With rev-vdW-DF2, we obtain for Pb$_{2}$Sc$_{2}$Se$_{5}$ in P3m1 (P3m1 chemical order, 43% hetero-pairs) a ρ of 6.177 g/cm3 and a ⟨d$_{NN}$⟩ of 2.770 Å.
Calculations on ScNbO$_{4}$ in P-4m2 with HSE06 yield a theoretical E$_{g}$ (direct) of 3.477 eV. Measurements on ScNbO4 (monoclinic wolframite-type, P2/c) find a band gap of 4.8 eV (powder, UV-vis diffuse reflectance).
Calculations on GeSi9 in Cm with PET-OMat-S (machine-learned potential) yield an atomic volume of 21 Å^3/atom.
Calculations on 2H-Si$_{0.5}$Ge$_{0.5}$ with r2SCAN (remark: without LO-TO splitting) yield a highest Γ-point phonon frequency of 413 cm⁻¹. Measurements on Si0.5Ge0.5 (diamond-type random alloy, Fd-3m) find a highest zone-centre phonon of 490 cm⁻¹ (film, 300 K, Raman scattering).
Calculations on CsCl-type RuSi in Pm-3m (-3% strain applied along the [110] axis) with PBEsol yield a theoretical bandgap of 0.0 eV. In the lab, unstrained RuSi (P213) shows a band gap of 0.31 eV (activated resistivity).
With MACE-MPA-0 (machine-learned potential), we obtain for WSeO$_{6}$ in Pmma (remark: doubtful: it relaxed to a cell whose proportions differ from the given one's by over 8%; without LO-TO splitting) a highest Γ-point phonon frequency of 976 cm⁻¹.
Calculations on Mg3Y2Sb4 in P-43m with PBE yield a theoretical E$_{g}$ (direct) of 1.476 eV.
With LDA, we obtain for TiPtPd$_{2}$Si$_{4}$ in Pm (under 10 GPa pressure) a theoretical bandgap of 0.0 eV.
With r2SCAN+rVV10, we obtain for D019 Ti3Ga in P63/mmc (-1.5% uniaxial strain along [11-20]) an atomic volume of 16 Å^3/atom. Experimentally, unstrained Ti3Ga (P63/mmc) has a volume of 16.54 Å³/atom (diffraction).
Calculations on Mn$_{3}$SnC in Pm-3m with PBE yield a mean density of states in a window of roughly ±0.2 eV centred on E$_{F}$ of 0.742 states/eV per atom, a spin polarization near the Fermi level of -38.73 % and a largest single-site spin moment (m$_{max}$) of 1.020 μB. When it is measured, the ordered moment is 2.5 μB (cubic antiperovskite, for Mn, 6 K, neutron powder diffraction).
With PBEsol, we obtain for ordered Sc$_{0.75}$In$_{0.25}$N in I4/mmm a length of lattice vector a of 4.511 Å, a lattice parameter c of 9.057 Å, a ρ of 5.509 g/cm3, a ⟨d$_{NN}$⟩ of 2.226 Å, a minimum first-shell distance around N of 2.176 Å and a distance from N to its farthest first-shell neighbor of 2.353 Å.
With revPBE, we obtain for NaYBi in I4/mmm (-3% (001) biaxial strain) a mean density of states in a window of roughly ±0.2 eV centred on E$_{F}$ of 0.477 states/eV per atom, an E$_{strained}$ − E$_{unstrained}$ of 18.39 meV atom⁻¹ and a ⟨σ$_{∥}$⟩ (tension positive) of -3.398 GPa.
Calculations on Al$_{3}$Ta$_{2}$N$_{3}$O$_{4}$ in I-4m2 with PBE yield a theoretical bandgap of 0.0 eV.
Calculations on AgTe in F-43m with PET-MAD-S 1.6 (machine-learned potential) yield an atomic volume of 31 Å^3/atom. Experiment gives AgTe (Pnma) a volume of 25.74 Å³/atom (diffraction).
Calculations on Sn2CGe in R3m with PBEsol yield a formation enthalpy of 0.6 eV per atom.
With PBE+D3(BJ), we obtain for PbZnO2 in P4/nmm (+3% biaxial strain in the (001) plane) an atomic volume of 19 Å^3/atom.
With r2SCAN, we obtain for CaFeSi$_{2}$O$_{6}$ in C2/c (uniaxial ε_[001] = -2.25%, ε$_{⊥}$ = 0) (remark: doubtful: the cells may be in different spin or electronic states, so their differences needn't come from the stated change) a largest single-site spin moment (m$_{max}$) of 3.662 μB and an E$_{strained}$ − E$_{unstrained}$ of -2.962 meV atom⁻¹.
Calculations on FeBr$_{3}$ in R-3 (+2.4% (0001) biaxial strain) with rVV10 yield an atomic volume of 28 Å^3/atom.
With PBE, we obtain for Sr$_{2}$MgB$_{2}$Se$_{6}$ in C2/m a hole effective mass m$_{h}$* harmonically averaged over directions of 0.513 m_0.
With GFN1-xTB (tight binding), we obtain for Ge$_{3}$C in P3m1 a mean density of states in a window of roughly ±0.2 eV centred on E$_{F}$ of 0.090 states/eV per atom.
Calculations on TiC in Fm-3m (with the lattice vectors of VC) with revPBE yield a mean density of states in a window of roughly ±0.2 eV centred on E$_{F}$ of 0.139 states/eV per atom, an isotropic shear modulus μ (Hill approximation) of 230.0 GPa, a Young's modulus (Voigt–Reuss–Hill average) of 576.8 GPa, an elastic modulus C$_{11}$ of 813.7 GPa, an elastic modulus C$_{12}$ of 179.1 GPa and an elastic modulus C$_{44}$ of 185.0 GPa. As measured, unstrained TiC (Fm-3m) has a shear modulus of 184 GPa and a C44 of 177 GPa (single crystal). As measured, unstrained TiC (cubic, Fm-3m) has a C12 of 113 GPa (single crystal, 298 K). As measured, unstrained TiC (fcc, Fm-3m) has a Young's modulus of 470 GPa. As measured, unstrained TiC (halite, Fm-3m) has a C11 of 513 GPa (single crystal).
With GW (G0W0@LDA), we obtain for MgS in F-43m (-0.75% strain applied along the [111] axis) a theoretical bandgap of 5.0 eV.
With LDA, we obtain for MnNi$_{3}$Al$_{2}$ in P4/mmm (-0.75% strain applied along the [100] axis) a magnetic moment of 0.7 Bohr magnetons per atom.
Calculations on RuNiCuAl$_{3}$ in Amm2 with LDA yield a mean density of states in a window of roughly ±0.2 eV centred on E$_{F}$ of 0.397 states/eV per atom.
With PBEsol, we obtain for ordered Zr$_{0.5}$Ti$_{0.5}$O$_{2}$ in C2/m a wavenumber of the lowest-lying optical phonon at the Brillouin zone centre (negative if imaginary) of 31.88 cm⁻¹.
Calculations on β-Si$_{3}$N$_{4}$ (P63/m starting geometry) with HSE06@PBE yield a theoretical bandgap of 5.8 eV. In the lab, Si3N4 (amorphous) shows a band gap of 5.0 eV (298 K).
With PBEsol, we obtain for KLi$_{3}$H$_{8}$N$_{4}$ in I-4 (with the lattice vectors of AgLi$_{3}$H$_{8}$N$_{4}$) a theoretical E$_{g}$ (direct) of 2.870 eV.
With PBE, we obtain for Lu$_{2}$NiGa$_{8}$ in P4/mmm a formation enthalpy of -0.5 eV per atom.
Calculations on MnB2 in P6/mmm with LDA (remark: not the ground state) yield a mean density of states in a window of roughly ±0.2 eV centred on E$_{F}$ of 0.346 states/eV per atom, a mean carrier speed at the Fermi energy of 4.595 10⁵ m/s, a spin polarization near the Fermi level of -2.15 % and a largest single-site spin moment (m$_{max}$) of 1.708 μB. When it is measured, the ordered moment is 2.6 μB (for Mn, 77 K).
Calculations on quartz (SiO$_{2}$) in P3$_{2}$21 with PET-OMat-S (machine-learned potential) (remark: doubtful: the cell is unstable against strain in DFT) yield a bulk modulus of 40 GPa. In the lab, it shows a bulk modulus of 36.5 GPa (quartz, isotropic polycrystalline average).
With MACE-MPA-0+D3(BJ) (machine-learned potential), we obtain for Sn$_{3}$S$_{4}$Se$_{2}$ in P3m1 a wavenumber of the lowest-lying optical phonon at the Brillouin zone centre (negative if imaginary) of 19.94 cm⁻¹.
With RPBE, we obtain for TiNbCo4Al2 in Pmm2 (+2% uniaxial strain along [001]) a mean density of states in a window of roughly ±0.2 eV centred on E$_{F}$ of 0.969 states/eV per atom.